AlGaMg6 in P4/mmm, tetragonal / DFT-LDA / D(E) averaged from about 0.2 eV below to about 0.2 eV above EF 0.382 states/eV per atom / Voigt–Reuss–Hill shear modulus 26.22 GPa / E_VRH 67.09 GPa / elastic modulus C11 80.06 GPa / elastic modulus C12 37.20 GPa / elastic modulus C13 35.33 GPa
BaAu2Si in R3m / MACE-MPA-0 (machine-learned potential) / elastic modulus C44 16.49 GPa / Voigt-Reuss-Hill Poisson ratio ν_VRH 0.404 / speed of sound (longitudinal, polycrystalline) 2.886 km s⁻¹ / vt (polycrystal) 1.160 km s⁻¹ / θD^el 132.2 K
L21 AlCo2Ti / r²SCAN / cell parameter a 5.799 angstrom / D_calc 6.563 g/cm3 / avg. NN distance rNN 2.511 angstrom; vs expt.: a = 5.847 Å
CuInLaSe2Te in Pm, monoclinic / rev-vdW-DF2 / computed energy band gap 0.0 eV
Co2TaY2 in Immm, orthorhombic, (001) plane strained biaxially by -1.5% / r²SCAN / cell parameter a 3.754 angstrom / b-axis length 5.402 angstrom / unit cell dimension c 9.312 angstrom / D_calc 8.382 g/cm3 / avg. NN distance rNN 2.563 angstrom / shortest Ta–X distance (X in the first shell) 2.443 angstrom
CaAuGa6 in P4/mmm, -3% biaxial strain in the (001) plane / r²SCAN (remark: doubtful: the k-mesh, or the interpolation on it, may be too coarse) / D(E) averaged from about 0.2 eV below to about 0.2 eV above EF 0.235 states/eV per atom
Ir2LaSiSn in I4mm, tetragonal / LAK / D(E) averaged from about 0.2 eV below to about 0.2 eV above EF 0.303 states/eV per atom
Co2O7P2 in C2/m, monoclinic, up-up-down magnetic order / HSE / maximum site-projected spin moment 2.755 μB
B2Fe in P6/mmm, hexagonal, same cell size and shape as TaB2 / PET-OMat-S (machine-learned potential) (remark: without LO-TO splitting) / highest Γ-point phonon frequency 639 cm-1
FePtTaTi in F-43m, cubic / GGA-PBEsol / net spin moment 0.3 μB/atom
Na2SSe in P63mc, hexagonal, (10-10) plane strained biaxially by -0.8% / GGA-PBEsol / average electron effective mass 0.35 m_0
CoTi8Zn3 in P4/mmm, tetragonal / r²SCAN / cell parameter a 3.000 angstrom / unit cell dimension c 20.90 angstrom / D_calc 5.632 g/cm3 / avg. NN distance rNN 2.713 angstrom / shortest Zn–X distance (X in the first shell) 2.748 angstrom / first-shell Zn bond distance (max.) 3.000 angstrom